* Y2Pt4Ge3Si [P-4m2, #115], neutral vacancy on the Ge sublattice (4-fold site), 30-atom supercell: r²SCAN+rVV10 density of states within about 0.4 eV of the Fermi level 0.463 states/eV per atom
* Ca3PClI2 [P4/mmm, #123]: PET-OMAD-S (machine-learned potential) shear modulus (Hill average) 23.61 GPa, Young's modulus (Hill average) 58.44 GPa, elastic constant C11 89.38 GPa, elastic constant C12 15.06 GPa, elastic constant C13 11.43 GPa, elastic constant C33 80.31 GPa
* Rb2Al2Se3S [Pm]: PET-MAD-S 1.6 (machine-learned potential) volume 34.8 Å³ per atom
* BaSrPt [F-43m, #216], substitutional Au impurity at the Pt site, 1/8 substitution: HSE06 (remark: doubtful: it includes the strain energy of another functional's geometry) substitution energy 0.49 eV
* BaIr2GaSn [P4/nmm, #129]: MACE-MPA-0 (machine-learned potential) lowest optical phonon at the zone centre (negative if imaginary) 51.44 cm⁻¹
* LaIr4Ge6 [I-42m]: PET-OMat-S (machine-learned potential) shear modulus (Hill average) 45.56 GPa, Young's modulus (Hill average) 123.5 GPa, elastic constant C11 250.0 GPa, elastic constant C12 74.13 GPa, elastic constant C13 86.56 GPa, elastic constant C33 285.3 GPa
* Ti2Al [I4/mmm], neutral H interstitial, 27-atom cell, Ti-rich: vdW-DF3-opt2 (remark: doubtful: it includes the strain energy of another functional's geometry) defect formation energy -0.69 eV
* BaLaGe2 [Cmcm]: HSE06 computed band gap 0.00 eV
* Ba3RuFe2O9 [P-3m1, #164]: HSE06 computed band gap 0.00 eV
* Ba2HgO2Br2 [C2/m, #12]: r²SCAN mean electron mass 0.54 electron masses
* LuAuAl [P31m, #157], neutral interstitial Al, supercell size: 27 atoms, reference: pure elements: PET-OMat-S (machine-learned potential) defect formation energy 2.94 eV
* Cs2PdTe2 [Immm, #71], (100) face, t_film = 4.1 Å: HSE06 ionization potential 3.89 eV
* beta-MgAgSb [P4/nmm]: LDA computed band gap 0.00 eV [expt.: MgAgSb (I-4c2): band gap 0.16 eV (estimate from experiment)]
* Nb4SnAuC2 [C2/m, #12]: PBEsol (remark: doubtful: the cell and its end members may not have kept one structure) energy of mixing from Nb2AuC and Nb2SnC in the P63/mmc structure -48.59 meV/atom
* TaVO5 [Pnma], Ru substituting for V, 1 in 4: GW (G0W0 from r²SCAN) computed gap between filled and empty levels 1.097 eV
* BaSn5Te6 [C2/m, #12], (010) face, t_film = 6.8 Å: HSE06 (remark: doubtful: it includes the strain energy of another functional's geometry) surface energy 0.50 J/m²